Computed values

In6Se5S [Cm], sheet, 1 layer by PBE0@PBE (remark: doubtful) -> electron affinity 3.8 eV
3R-molybdenum(IV) selenide [R3m, rhombohedral], two-dimensional structure, 2 layers by HSE06@PBE (remark: doubtful) -> valence band maximum below the vacuum level 5.2 eV
Fe2Co [R32, rhombohedral], neutral iron-on-cobalt antisite (Fe(Co)), 24-atom cell by GGA-PBEsol -> average outward breathing displacement of the defect's nearest neighbours -0.004 Å, largest atomic shift in the host crystal 0.007 Å
Mg2ZnCd3SSe5 [P3m1, trigonal] by GGA-PBEsol -> electron effective mass m* 0.11 m0
InB2N3 [Cm, monoclinic] by HSE06@PBE -> computed band gap 3.5 eV
ZrTiSn2Se8 [P2/m, monoclinic] by WC+SOC -> density of states N(E) averaged over approximately EF ± 0.4 eV 0.327 states/eV per atom
alpha-cristobalite silicon(IV) oxide [P4_12_12, tetragonal] by GGA-PBEsol -> atomic volume 15 A^3/atom [measured: volume = 14.11 Å³/atom (10 K, diffraction)]
ordered GaTe0.5Se0.5 [R3m, rhombohedral], two-dimensional structure, 1 layer by optB86b-vdW -> computed band gap 1.2 eV [measured: GaTe0.5Se0.5 (alloy, monoclinic, C2/m): band gap = 1.8 eV (nanostructure, photoluminescence)]
ZrTa3Si2 [Pmc2_1, orthorhombic], neutral tantalum vacancy defect (v(Ta)) (next to 4 Si, 7 Ta and 4 Zr), 24-atom cell by GGA-PBE -> average outward breathing displacement of the defect's nearest neighbours -0.001 Å, largest atomic shift in the host crystal 0.124 Å
Th2Al5Pt [Amm2, orthorhombic] by GGA-PBEsol -> compression modulus 102 GPa
Sn4GeSeTe4 [Cm, monoclinic] by GGA-PBE -> computed E_LUMO − E_HOMO 0.070 eV
cubic barium dichloride, (110) facet, 7.7 Å film by PBEsol+D3(BJ) -> surface formation energy 0.5 J/m^2
titanium monosulphide [P6_3/mmc, hexagonal], (10-10) facet, 8.3 Å film by GGA-PBEsol -> surface formation energy 1.4 J/m^2
IrPd [P4/mmm, tetragonal] by LDA -> density of states N(E) averaged over approximately EF ± 0.4 eV 1.233 states/eV per atom, mixing energy relative to Pd and Ir in the Fm-3m structure 173.9 meV atom⁻¹
ordered Sn0.375Si0.625 [Pm, monoclinic] by LDA -> E_f 0.1 eV per atom
ordered Mg0.25Zn0.75Se [P-43m, cubic] by WC -> E_f -0.8 eV per atom
InSc2N3 [Immm, orthorhombic], (010) facet, 9.1 Å film by optB88-vdW -> electron affinity 3.1 eV
InGa2N3 [P3m1, trigonal], cadmium substitutional on indium (Cd(In)) (site 1 of 2), 1 in 6 by PBEsol+D3 -> computed largest energy gap near the Fermi level 0.216 eV, computed E_LUMO − E_HOMO 0.000 eV
ordered InTe0.75S0.25, two-dimensional structure by GGA-PBE (remark: doubtful) -> valence band maximum below the vacuum level 5.5 eV
nickel sulphide, thin film exposing the (001) face, about 14 Å thick by r²SCAN -> workfunction 5.3 eV
rock-salt ScN [Fm-3m], (110) surface, 9.6 Å film by GGA-PBEsol -> electron affinity 3.0 eV
half-Heusler ScPdSb [F-43m], (110) surface, 11.1 Å film by BLYP -> computed band gap 0.0 eV [measured: bulk ScPdSb (F-43m): band gap = 0.23 eV]
HfTiCSi [Pmn2_1, orthorhombic], (100) facet, 4.6 Å film by GGA-PBEsol -> mean distance to the closest neighbouring atom 2.162 Å, vertical distance between the film's topmost and bottommost nuclei 2.916 Å, min. internuclear distance 1.882 Å
ordered ZnS0.5Se0.5 [R3m, rhombohedral], (11-20) facet, 3.9 Å film by HSE06@PBE -> valence band maximum below the vacuum level 6.8 eV
Cd4ZnS2Se3 [Imm2, orthorhombic] by GGA-PBEsol -> computed band gap 0.7 eV
tin monophosphide [P-3m1, trigonal], (11-20) facet, 6.2 Å film by BLYP -> valence band maximum below the vacuum level 4.0 eV
CsLuS2 [P6_3/mmc, hexagonal], neutral cesium vacancy defect (v(Cs)), 32-atom cell, from the pure elements by GGA-PBEsol -> formation energy 2.9 eV
RhCoPt2 [C2/m, monoclinic] by GGA-PBEsol -> E_f 0.0 eV per atom
Zn3SO2 [Cmc2_1, orthorhombic] by MACE-MPA-0 (machine-learned potential) -> atomic volume 14 A^3/atom
BaZrAl4SiGe3 [Pm, monoclinic] by MACE-MPA-0 (machine-learned potential) -> Hill shear modulus 28.39 GPa, E_VRH 74.48 GPa, frequency of the highest optical mode at Γ in the computed cell 366.3 cm^-1, mixing enthalpy with respect to P2/m BaZrAl4Ge4 and P2/m BaZrAl4Si4 5.761 meV atom⁻¹, polycrystalline Poisson's ratio ν (Hill average) 0.312, aggregate compressional wave velocity VP 4.825 km s⁻¹
Mg2SnZn3S3Se3 [P31m, trigonal], (10-10) facet, 12.1 Å film by GGA-PBE -> surface formation energy 0.2 J/m^2
PdNiSi2 [P4mm, tetragonal], (110) facet, 9.1 Å film by GGA-PBEsol -> density of states N(E) averaged over approximately EF ± 0.2 eV 0.257 states/eV per atom